monoclinic cadmium vanadium oxide (CdV2O6) (C2/m), using the ZnV2O6 cell parameters / PBEsol (remark: doubtful) / electron effective mass m*: 5.55 m_e
orthorhombic cesium copper bromide (CsCu2Br3) (Cmcm) / HSEsol / theoretical minimum vertical band gap: 3.247 eV [experiment: optical gap 3.89 eV (powder, photoluminescence excitation peak at room temperature)]
rhombohedral ordered Ge0.9Sn0.1 (R3m) / r2SCAN (remark: doubtful) / electronic density of states near the Fermi level (within about 0.2 eV): 0.025 states/eV per atom
trigonal NbMoS3Se (P3m1) / GFN1-xTB (tight binding) / atomic volume: 17.3 A^3/atom
monoclinic GaAl6NAs6 (Cm) / PET-MAD-S 1.6 (machine-learned potential) (remark: without LO-TO splitting) / highest Γ-point phonon frequency: 626 1/cm
InGaSb2 (P3m1) / PBEsol / atomic volume: 31.6 A^3/atom
cubic NiCu2Al intermetallic (F-43m), at a pressure of 6 GPa / WC / electronic density of states near the Fermi level (within about 0.2 eV): 0.386 states/eV per atom / average band velocity magnitude at EF: 8.276 10⁵ m/s
14H-SiC, biaxial ε∥ = +3%, (0001) plane / GFN1-xTB (tight binding) / hole conductivity effective mass (directional harmonic mean): 0.763 m_e [experiment: unstrained SiC (alpha, wurtzite, P63mc): hole mass 1 m_e (300 K)]
rhombohedral BiGaSe2Te (R3m) / PET-MAD-S 1.6+D3(BJ) (machine-learned potential) / E_form: -0.37 eV atom⁻¹
Pb2InVO6 (Pmm2) / rev-vdW-DF2 / atomic volume: 14.7 A^3/atom
tetragonal PdFeCo3Ni3 intermetallic (P4mm) / PBEsol (remark: doubtful: it includes the strain energy of another functional's geometry) / E_form: 0.03 eV atom⁻¹
tetragonal ordered BaZr0.5Ti0.5O3 (P4/mmm), at a pressure of 4 GPa / PBE (remark: doubtful) / hole conductivity effective mass (directional harmonic mean): 1.303 m_e
calcite-type ZnCO3, biaxial ε∥ = +0.5%, (0001) plane / WC / hole conductivity effective mass (directional harmonic mean): 1.686 m_e / E(ε) − E(0): 0.413 meV atom⁻¹ / average in-plane normal stress (+ tensile, − compressive): 1.446 GPa
tetragonal Mn2Co3Ni3 intermetallic (P-4m2), uniaxially strained by +2% along [001] / PBE / atomic volume: 11.2 A^3/atom
cubic Au (Im-3m) / PBE / electronic density of states near the Fermi level (within about 0.2 eV): 0.294 states/eV per atom / average band velocity magnitude at EF: 13.67 10⁵ m/s / E − E_fcc: 23.15 meV atom⁻¹
tetragonal strontium manganese oxide (Sr2Mn2O5) (P4/mmm), P4/mmm symmetry prior to optimization / SCAN (remark: not the ground state) / electronic density of states near the Fermi level (within about 0.2 eV): 0.113 states/eV per atom / spin polarization ratio near the Fermi energy: 44.90 % / largest atomic spin magnetic moment: 3.298 μ_B [experiment: Sr2Mn2O5 (Pbam): ordered moment 3.44 μB (for Mn, at 20 K, by neutron diffraction, on a powder)]
cubic scandium nitride (ScN) (F-43m), using the InN cell parameters / PET-OMAD-S (machine-learned potential) / shear modulus (VRH average): 50.55 GPa / VRH Young's modulus: 129.8 GPa / C11: 145.2 GPa / C12: 77.12 GPa / C44: 65.89 GPa
orthorhombic europium dysprosium rhodium arsenide (EuDyRh2As4) (Immm) / PBE+U / E_form: -0.90 eV atom⁻¹
orthorhombic ordered PbZr0.5Ti0.5O3 (Pmm2) / PBE (remark: doubtful) / hole conductivity effective mass (directional harmonic mean): 0.574 m_e
orthorhombic barium lead zirconium oxide (BaPbZr2O6) (Pmm2) / LAK (remark: doubtful) / hole conductivity effective mass (directional harmonic mean): 1.798 m_e
TaNb2P3 (Immm) / PET-MAD-S 1.6 (machine-learned potential) / atomic volume: 16.5 A^3/atom
tetragonal ordered Ni3Ga0.5Al0.5 (P4/mmm), at a pressure of 3 GPa / WC / net spin moment: 0.16 μ_B/atom
rhombohedral Bi3SbTe6 (R3m), biaxial ε∥ = -1%, (0001) plane / PBE+D3(BJ) / length of lattice vector a: 4.315 Å / unit-cell parameter c: 60.97 Å / ρ: 7.674 g cm⁻³ / mean nearest-neighbour distance: 3.075 Å / shortest Te nearest-neighbour distance: 3.009 Å / maximum distance from Te to its first-shell neighbors: 3.231 Å
hexagonal ScTaMn4 intermetallic (P-6m2) / PBEsol / electronic density of states near the Fermi level (within about 0.4 eV): 1.287 states/eV per atom
hexagonal BP (P63/mmc), uniaxially strained by -0.5% along [1-100] / vdW-DF-cx / atomic volume: 15.7 A^3/atom [experiment: unstrained BP (F-43m): volume 11.68 Å³/atom (diffraction)]
orthorhombic ordered Co2Hf0.5Zr0.5Si2 (Cmmm), uniaxially strained by +3% along [010] / PBE / maximum distance from Zr to its first-shell neighbors: 3.098 Å / average transverse strain: -0.782 %
tetragonal copper sulfide (CuS) (P42/mmc), biaxial ε∥ = +3%, (001) plane / revPBE / atomic volume: 19.9 A^3/atom [experiment: unstrained CuS (P63/mmc): volume 17.01 Å³/atom (diffraction)]
VCrP8 (C2) / PET-OMat-S (machine-learned potential) / bulk modulus B0: 111 GPa
H2O (P42nm), +2.4% uniaxial strain along [001] / r2SCAN+D3(BJ) / hole conductivity effective mass (directional harmonic mean): 2.290 m_e / E(ε) − E(0): 0.149 meV atom⁻¹ / longitudinal stress in uniaxial tension (+) or compression (−): 0.553 GPa
Pb3TiO5 (I4/mcm), on the lattice of Ba3TiO5 / PBEsol / mean nearest-neighbour distance: 2.154 Å / mean first-shell distance ⟨R⟩ for the Pb site: 2.920 Å
Nb8N5 (Cmmm) / optB86b-vdW / electronic density of states near the Fermi level (within about 0.4 eV): 0.541 states/eV per atom
tetragonal ordered AgAl0.5Ga0.5S2 (I-4) / PBE / hole conductivity effective mass (directional harmonic mean): 0.592 m_e / shear modulus (VRH average): 21.05 GPa / VRH Young's modulus: 56.77 GPa / C11: 83.06 GPa / C12: 53.36 GPa